First-principles data

Crystal & Symmetry & System & expt. & Method & Remark & Result \\
\hline
rhombohedral NbZr2HfN4 & R3m, #160 & (11-20) surface plane, thickness t = 4.8 Å & - & r2SCAN meta-GGA & - & work function 3.32 eV \\
FrCs2NbO4 & I-42m & - & - & DFT (PBEsol) & - & formation energy per atom -2.17 eV atom⁻¹ \\
Ag5Cu4 & P-3m1 & neutral N interstitial, 36-atom cell & - & HSE06 hybrid DFT & - & near-Fermi-level density of states (DOS, window half-width ≈ 0.4 eV) 0.215 states/eV per atom \\
Ba2YB2O6Cl & P21/m & neutral O vacancy (site 2 of 4), 48-atom cell & - & r2SCAN meta-GGA & - & average outward breathing displacement of the defect's nearest neighbours -0.135 Å; largest displacement magnitude among host-lattice atoms 0.139 Å \\
monoclinic ZrICl & Cm, #8 & - & - & PET-OMat-S+D3(BJ) (machine-learned potential) & - & incompressibility 28 GPa \\
orthorhombic AuLaSrSTe2 & Cmcm, #63 & (0 1 0) surface plane, thickness t = 14.4 Å & - & TM & - & CBM depth below vacuum 2.88 eV \\
FrZnAs & P63/mmc & In substituting for Zn, 1 in 8 & - & r2SCAN meta-GGA & doubtful & total magnetic moment per cell 0.111 μB; largest single-site spin moment (m_max) 0.014 μB \\
rhombohedral PtY8P3Te4 & R-3m, #166 & - & - & PET-OMAD-S (machine-learned potential) & - & incompressibility 73 GPa \\
rhombohedral Sb2STe2 & R-3m, #166 & As substitutional on Sb, 1 of 14 replaced & - & HSE06+D3(BJ) & - & calculated widest band gap in the vicinity of the Fermi level 0.464 eV; calculated energy separation between the highest filled and lowest empty states 0.464 eV \\
orthorhombic perovskite ZrCaO3 & - & (0 0 1) surface plane, thickness t = 5.6 Å & - & r2SCAN+rVV10 & - & calculated Eg 3.87 eV \\
Rb2AgVSe4 & Fddd & (100) surface, 4.4 Å film & - & HISS & - & magnetization M 0.25 Bohr magnetons per atom \\
TaRhNi2 & Amm2 & neutral C interstitial, 32-atom cell & - & HSE12 & - & near-Fermi-level density of states (DOS, window half-width ≈ 0.4 eV) 0.229 states/eV per atom \\
trigonal IrAg2F6 & P-31m, #162 & Pb substitutional on Ag, 25% Pb doping & - & DFT (PBEsol) & - & near-Fermi-level density of states (DOS, window half-width ≈ 0.4 eV) 0.708 states/eV per atom; spin polarisation of the electronic states near the Fermi level -22.98 %; total magnetic moment per cell 0.993 μB; largest single-site spin moment (m_max) 0.271 μB \\
V2Al3 & P4132 & (001) surface, 11.6 Å film & - & DFT (PBEsol) & - & work function 4.24 eV \\
tetragonal Ni3PtFeMn & P4mm, #99 & - & - & r2SCAN meta-GGA & doubtful: it includes the strain energy of another functional's geometry & formation energy per atom -0.12 eV atom⁻¹ \\
Al2MgO4 spinel & - & Hg substitutional on Al, 1 of 16 replaced & - & HSE06 hybrid DFT & doubtful: the k-mesh, or the interpolation on it, may be too coarse & calculated widest band gap in the vicinity of the Fermi level 4.049 eV; calculated energy separation between the highest filled and lowest empty states 0.437 eV \\
tetragonal Pd2Co & I4/mmm, #139 & (0 0 1) surface plane, thickness t = 16.6 Å & - & SOGGA & - & work function 4.87 eV \\
TaVP2O10 & P4mm & - & - & PBEsol+U & - & electron effective mass 1.71 m₀ \\
monoclinic Mo2WSTeSe4 & Cm, #8 & - & - & r2SCAN+rVV10 & - & formation energy per atom -0.67 eV atom⁻¹ \\
monoclinic CuSiO3 & P21/m, #11 & Ni substitutional on Cu, 1 of 6 replaced & - & rev-vdW-DF2 & not the ground state & total magnetic moment per cell 5 μB; largest single-site spin moment (m_max) 0.627 μB \\
rhombohedral SnSc2MgO6 & R3, #146 & Cu substitutional on Mg, 1 of 4 replaced & - & DFT-LDA & - & calculated widest band gap in the vicinity of the Fermi level 2.255 eV; calculated energy separation between the highest filled and lowest empty states 0.000 eV \\
Hf2Nb2VC5 & R3m & Mo substituting for V, 1 in 4 & - & DFT (PBEsol) & - & near-Fermi-level density of states (DOS, window half-width ≈ 0.4 eV) 0.317 states/eV per atom \\
trigonal InPbCsCl6 & P312, #149 & Sn substitutional on In, 25% Sn doping & - & DFT (PBEsol) & - & total magnetic moment per cell 1 μB; largest single-site spin moment (m_max) 0.282 μB \\
monoclinic ordered Pb3SnSe3.5Te0.5 & Pm, #6 & neutral Se monovacancy (site 1 of 7), 32-atom simulation cell & - & r2SCAN meta-GGA & - & average outward breathing displacement of the defect's nearest neighbours -0.117 Å; largest displacement magnitude among host-lattice atoms 0.384 Å \\
monoclinic Al8Pd4Sr & C2/m, #12 & - & - & r2SCAN+rVV10+SOC & - & near-Fermi-level density of states (DOS, window half-width ≈ 0.4 eV) 0.268 states/eV per atom \\
tetragonal Zn2OSe & I-42d, #122 & (1 1 0) surface plane, thickness t = 7.2 Å & - & DFT (PBEsol) & - & surface formation energy 0.55 J/m2 \\
trigonal ordered Hg0.375Zn0.625S0.75Se0.25 & P3m1, #156 & Al substitutional on Hg (site 3 of 3), 1 of 9 replaced & - & SOGGA & doubtful: it includes the strain energy of another functional's geometry & substitutional energy -0.88 eV \\
Mn2As2O7 & C2/m & - & volume 12.57 Å³/atom (295 K, diffraction) & r2SCAN meta-GGA & not the ground state & cell volume per atom 12.6 Å³/atom \\
monoclinic In5ZnAs5Sb & C2, #5 & pair in the close arrangement & - & HSE06 hybrid DFT & - & calculated widest band gap in the vicinity of the Fermi level 0.238 eV; calculated energy separation between the highest filled and lowest empty states 0.000 eV \\
trigonal Co7Ru5 & P3m1, #156 & Mn substitutional on Co (site 1 of 7), 4.76% Mn doping & - & PBEsol+DMFT & - & largest long-lived d-shell local moment in the paramagnetic state 2.670 μB; max. d-shell μ_inst 3.184 μB \\
LaIrCu & C2/m & neutral Ir vacancy, 36-atom cell & - & r2SCAN meta-GGA & - & average outward breathing displacement of the defect's nearest neighbours 0.008 Å; largest displacement magnitude among host-lattice atoms 0.103 Å \\
hexagonal Ga2Pd3Ba & P6/mmm, #191 & Zn substitutional on Pd, 1 of 18 replaced & - & r2SCAN+SOC & doubtful: it includes the strain energy of another functional's geometry & substitutional energy 1.48 eV \\